When monoclinic BiIrF8 (space group P2_1/m) is calculated with r²SCAN+rVV10, the elastic constant C11 is 53.1 GPa, the elastic constant C12 is 18.4 GPa, the elastic constant C13 is 34.4 GPa, the elastic constant C22 is 48.9 GPa, the elastic constant C23 is 24.5 GPa and the elastic constant C33 is 71.4 GPa.

When monoclinic Ti7Br16 (space group P2_1/c) is calculated with r²SCAN+U+rVV10, the effective mass of holes in the a direction is 3.2 m_0, the mh* (∥ b) is 19 m_0 and the out-of-plane hole effective mass (⊥ ab) is 41 m_0.

When monoclinic C7H5Cl2NO (space group Cc) is calculated with r²SCAN+rVV10 shifted to the HSE06 gap, the refractive index at 589 nm at 23° to the c axis is 1.51, the nb(589 nm) is 1.98 and the refractive index at 589 nm in a direction 42° from the a axis is 2.01.

When monoclinic Ba5SnTe6 (space group C2/m) is calculated with r²SCAN+rVV10, the electron DOS effective mass is 0.99 m_0, the Nc at 300 K is 2.5e+19 cm⁻³, the energy distance from the lowest conduction band to the next is 0.39 eV, the mh* is 3.5 m_0, the effective hole mass for density of states calculations is 6.9 m_0 and the VB effective density of states at 300 K is 4.6e+20 cm⁻³.

We ran DFT (r2SCAN) on rhombohedral ScRh4Sn2 (space group R-3m) and found that its plasma energy ħω_p is 3.41 eV, its root-mean-square Fermi velocity is 5.35 ×10⁵ m/s, its ρ0 × λ is 24.4 ×10⁻¹⁶ Ω m², its minimum plasma energy ħω_p is 2.86 eV, its maximum Drude plasma frequency is 3.66 eV and its ρλ along the most favorable axis is 21.8 ×10⁻¹⁶ Ω m².

We ran r²SCAN+rVV10 shifted to the HSE06 gap on monoclinic C20S2F14 (space group C2/m) and found that its calculated optical absorption onset relative to Eg is 0.02 eV, its optical absorption edge at 10 μm⁻¹ (direct transitions only) is 3.21 eV, its direct absorption coefficient at 589 nm is 0.00 per μm and its photovoltaic efficiency limit of a 0.5 μm film from direct optical transitions is 8.6 %.

When orthorhombic FePd2Te2 (space group Ibam) is calculated with DFT (r2SCAN), the average QTAIM atomic volume of Fe is 11.3 Å3, the average QTAIM atomic volume of Pd is 18.5 Å3 and the average QTAIM atomic volume of Te is 30.9 Å3.

We ran DFT (r2SCAN) on Zr3Cu4Si6 (space group I4/mmm) and found that its ε2^inter(0.5 eV) is 41, its ε2^inter(0.75 eV) is 46, its ε2^inter(1 eV) is 36, its ε2^inter(1.25 eV) is 30, its ε2^inter(1.5 eV) is 30 and its ε2^inter(2 eV) is 23.

We ran r²SCAN+U on rhombohedral CoPtF6 (space group R-3) and found that its volume per atom is 12.3 Å³/atom. Experimentally, CoPtF6 (R-3) has a volume of 12.46 Å³/atom (diffraction).

When tetragonal hafnium diarsenide (space group P4/nmm) is calculated with DFT (r2SCAN), the N(EF) is 0.34 per eV per atom.

When Sr6Ge5N2 (space group Pmmn) is calculated with DFT (r2SCAN), the Ge 4s PDOS per atom integrated over occupied states is 1.5, the band center ε_4s − EF of occupied Ge states is -8.21 eV, the Ge 4p PDOS per atom integrated over occupied states is 3.3, the band center ε_4p − EF of occupied Ge states is -2.29 eV, the N 2p PDOS per atom integrated over occupied states is 4.6 and the band center ε_2p − EF of occupied N states is -2.88 eV.

We ran DFT (r2SCAN) on YbFe4Sb12 (space group Im-3) and found that its volume per atom is 22.8 Å³/atom.